DFT results

r2SCAN+rVV10 gives rhombohedral Y₂Zr₂O₆ClF (R3m) a crystal density of 5.27 g/cm^3 and a cohesive energy of 7.11 eV per atom.
r2SCAN meta-GGA gives hexagonal CaZn₃As₃(0001) surface (P6₃mc) a surface energy per unit area of 0.40 J m⁻².
r2SCAN meta-GGA gives hexagonal Li₃Ba₄CuAs₄ (P6₃/mmc) a B0 of 42 GPa.
r2SCAN meta-GGA predicts that orthorhombic magnesium aluminum oxide (MgAl₂O₄) (Pmma) has a crystal density of 3.55 g/cm^3, a signed distance to the hull of all other phases (positive above) of 34 meV per atom and a cohesive energy of 6.11 eV per atom. Measurements on MgAl2O4 (Fd-3m) find a density of 3.58 g/cm³ (293 K) and a cohesive energy of 6.101 eV per atom.
DD-RSH-CAM with spin-orbit coupling gives trigonal aluminium monotelluride (AlTe) (P3̄m1) a calculated Eg^dir − Eg (DD-RSH-CAM) of 0.75 eV.
r2SCAN+rVV10 predicts that triclinic CsK₂SnBS₅ (P1̄) has a modulus of elasticity in shear of 8 GPa and a Young's modulus of 21 GPa.
r2SCAN+rVV10 predicts that Ga3Te2Se (Cmcm) has a calculated minimum vertical gap between the valence and conduction bands of 1.19 eV. Measurements on Ga3Te2Se (alloy, C2/m) find a band gap of 1.78 eV (nanostructure, room-temperature photoluminescence).
r2SCAN meta-GGA gives orthorhombic Y₃Ge₅ an average volume per atom of 21.5 Å³ per atom.
HSE06 hybrid DFT gives La2BiTaO7 (Cmcm) a calculated minimum vertical gap between the valence and conduction bands of 3.79 eV.
HSE06 hybrid DFT predicts that Lu3TiV7PO24 (P1) has an enthalpy of formation of -2.74 eV per atom.
r2SCAN meta-GGA predicts that triclinic MoAs₂S(101) surface (P1̄) (slab: large) has an energy of hydrogen adsorption with the regularized-restored SCAN (r²SCAN) functional of 0.10 eV, an E_ads of OH (r2SCAN) of 0.15 eV and a difference in adsorption energy (H minus OH) at the r2SCAN level of -0.05 eV.
HSE06 hybrid DFT gives tetragonal CoGa₃ (P4₂/mnm) a calculated band gap of 0.00 eV. As measured, it has a band gap of 0 eV (tetragonal, a metal, no gap).
HSEsol gives monoclinic Y₄Al₂O₉ a calculated band gap of 5.98 eV.
HSE06 hybrid DFT gives monoclinic CuHg₂InSe₄ (Cm) a calculated minimum vertical gap between the valence and conduction bands of 0.24 eV and a calculated band gap in the presence of spin-orbit coupling of 0.19 eV.
r2SCAN meta-GGA gives the (010) surface of SrCa3Lu8O16 (Pmn21) a surface energy per unit area of 1.07 J m⁻².
HSE06 hybrid DFT predicts that monoclinic YBiO₄ (P2/c) has a calculated band gap of 2.20 eV.